Simulation summary

Tl₂S₃ (Cmc2₁, no. 36)
functional: G0W0 from r²SCAN
minimum direct gap from r²SCAN-based G₀W₀: 1.53 eV
G₀W₀/r²SCAN gap difference Eg(direct) − Eg(fundamental): 0.02 eV

TiVN (Pmn21)
functional: DFT (r2SCAN)
calculated energy gap: 0.00 eV

Y₃Fe₂Si₃ (Cmcm, no. 63)
functional: DFT (r2SCAN)
shear modulus of elasticity: 69 GPa
Young's modulus of elasticity: 165 GPa

Pt5Cu4 (I4/mmm)
functional: DFT (r2SCAN)
total magnetic moment per atom: 0.00 μB per atom

ordered Mg₀.₅Zn₀.₅S (113) (P4̄m2, no. 115)
functional: r²SCAN+rVV10
surface energy γ: 0.90 J/m2

Bi2Ga4O9 (Pbam)
functional: hybrid DFT (HSE06)
calculated minimum direct energy gap: 4.28 eV
measured: band gap = 2.75 eV (powder)

FeNbTe₃ (P2₁/m, no. 11)
functional: r²SCAN+rVV10
max. atomic moment: 2.85 μB
saturation magnetisation μ_0M_s: 0.00 T
E(lowest non-FM order) − E(FM): -82 meV per magnetic atom

2H-NbSe₂ (P6₃/mmc, no. 194)
functional: r²SCAN+rVV10
formation energy from the elements: -1.01 eV atom⁻¹

Y3Ni (Pnma), (010) surface
functional: DFT (r2SCAN)
vacuum work function: 2.91 eV

Hg₃Ga₂S₆ (R3, no. 146)
functional: r²SCAN+rVV10
formation energy from the elements: -0.46 eV atom⁻¹

Ba3Ti3O6(BO3)2 (P31m), no spin
functional: DFT (r2SCAN)
cell volume per atom: 12.9 Å3/atom
measured: Ba3Ti3O6(BO3)2 (P-62m): volume = 13.03 Å³/atom (diffraction)

AgCuCdSiS₄ (I4̄, no. 82)
functional: DFT (r2SCAN)
total magnetic moment per atom: 0.00 μB per atom

BaZnOSe (Cmcm)
functional: r²SCAN+rVV10
ρ: 6.02 g/cc
ΔE vs. competing phases: 6 meV per atom
crystal binding energy relative to isolated atoms: 4.39 eV atom⁻¹

GeI₃ (R3̄, no. 148), scheme: MBD-FI, parts: molecules
functional: HSE06+MBD-FI (on r²SCAN+rVV10's structures)
lattice energy in HSE06+MBD-FI: 86.5 kJ/mol

CeNi₅ (P6/mmm, no. 191)
functional: DFT (r2SCAN)
incompressibility: 162 GPa

Li4AgF5 (C2/m)
functional: DFT (r2SCAN)
formation energy from the elements: -2.72 eV atom⁻¹